Calculated properties

PBE+D4 predicts that the point defect As(Ga)⁰ (site 2 of 2) in monoclinic AlGaInAs₃ [Pm, no. 6] (24-atom supercell, referenced to the pure elements) (remark: doubtful: it includes the strain energy of another functional's geometry) has a formation energy of 1.9 eV.

Experiment gives In0.5Al0.5P (zincblende random alloy, F-43m) a smallest direct gap of 2.6 eV (film, low-temperature optical absorption). HSE06@PBE predicts that trigonal ordered In₀.₅Al₀.₅P [P3m1, no. 156] has a calculated min. direct gap of 2.421 eV.

Measurements on bulk AlP (F-43m) find a smallest direct gap of 3.55 eV (300 K). HSE06@PBE predicts that the (110) surface plane of zincblende AlP (13.6 Å thick film) has a calculated min. direct gap of 2.186 eV.

PBEsol predicts that the (112̄0) surface plane of hexagonal AlAg [P6̄m2, no. 187] (7.3 Å thick film) has a nearest-neighbor distance averaged over all atoms of 2.671 Å, a slab thickness d between the centres of the outermost atoms of 5.722 Å and a minimum interatomic distance of 2.643 Å.

LDA gives the (110) surface plane of δ′-Ti₂N (7.3 Å thick film) a WF of 3.6 eV.

r²SCAN+rVV10 gives a neutral P vacancy (4-fold site) in InBP2 [R3m] (28-atom cell, from the pure elements) a formation energy of -0.1 eV.

Measurements on SnCaO3 (Pnma) find a bulk modulus of 167.2 GPa (powder, ultrasonic interferometry). rigid-ion Morse (force field) gives cubic perovskite SnCaO₃ [Pm3̄m, no. 221] a K_0 of 159 GPa.

LDA gives the (100) surface plane of tetragonal ZnZr₂ [I4/mmm, no. 139] (8.2 Å thick film) (remark: doubtful: it includes the strain energy of another functional's geometry) a surface energy σ of 2.0 J/m².

LDA predicts that hexagonal InCoZr₆Sb [P6̄2m, no. 189] has a density of states within about 0.4 eV of the Fermi energy of 1.001 states/eV per atom.

MACE-MPA-0 (machine-learned potential) gives tetragonal RhLaSi₃ [I4mm, no. 107] a heat of formation of -0.9 eV atom⁻¹.

PBEsol gives tetragonal PtCs₂Cl₅F [I4mm, no. 107] a heat of formation of -1.5 eV atom⁻¹.

PBE gives trigonal Cd₃Zn₂MgO₆ [P3m1, no. 156] a mass per unit volume of 5.618 g/cm3, a nearest-neighbor distance averaged over all atoms of 2.045 Å, an a of 3.434 Å, a lattice constant c of 17.03 Å, a mean Zn–neighbor distance (4 nearest neighbors) of 2.040 Å and a mean Cd–neighbor distance (4 nearest neighbors) of 2.193 Å.

In the lab, bulk Ag2CO3 (monoclinic, P21/m) shows a band gap of 2.5 eV. LAK gives the (001) surface of Ag2CO3 [P21/m] (5.0 Å film) a calculated bandgap energy of 1.8 eV.

HSEsol predicts that a (010)-oriented film of ordered Sc₀.₂₅In₀.₅Al₀.₂₅N (film thickness ~8 Å, plane indexed on the ordered lattice, As replacing the outermost N atoms) has a VBM depth below vacuum of 6.1 eV.

LDA gives cubic Si₄Ge₃C [P4̄3m, no. 215] a density of states within about 0.4 eV of the Fermi energy of 0.099 states/eV per atom and an energy of mixing ΔE_mix (reference states: SiGe and SiC, both in space group F4̄3m) of 260.0 meV/atom.

MS2 gives monoclinic ordered Sn₀.₅Si₀.₅O₂ [C2, no. 5] (remark: doubtful: it includes the strain energy of another functional's geometry) a heat of formation of -2.1 eV atom⁻¹.